Simulation summary

According to DFT-PBE, Sr2MnAs2 (Cmcm) has a maximum spin magnetic moment on a single atom of 3.080 Bohr magnetons.

According to MACE-MPA-0 (machine-learned potential), NaCuO (I4/mmm, #139) has a cell volume per atom of 15.8 Å³ per atom. When NaCuO (I4/mmm) is measured, the volume is 15.27 Å³/atom (diffraction).

According to r²SCAN+rVV10, InGaAs2 (Amm2) has a cell volume per atom of 25.2 Å³ per atom.

According to MACE-MPA-0 (machine-learned potential), TaNbO5 (Pm, #6) (-2.25% [100] uniaxial strain) has a cell volume per atom of 14.2 Å³ per atom.

At the PET-MAD-S 1.6 (machine-learned potential) level, hexagonal close-packed Os (under 2.5 GPa) shows a cell volume per atom of 14.0 Å³ per atom. Measurements on Os (P63/mmc) at ambient pressure find a volume of 13.98 Å³/atom (diffraction).

At the PBE0 level, Zn7SSe6 (Imm2, #44) shows a calculated electronic band gap of 3.18 eV.

According to DFT-r2SCAN, Ti2NbN2 (R3m) has a D(E) averaged from about 0.2 eV below to about 0.2 eV above E_F of 0.390 states/eV per atom.

At the DFT-PBE level, MgCo5O6 (Cm, #8) shows a maximum spin magnetic moment on a single atom of 2.535 Bohr magnetons.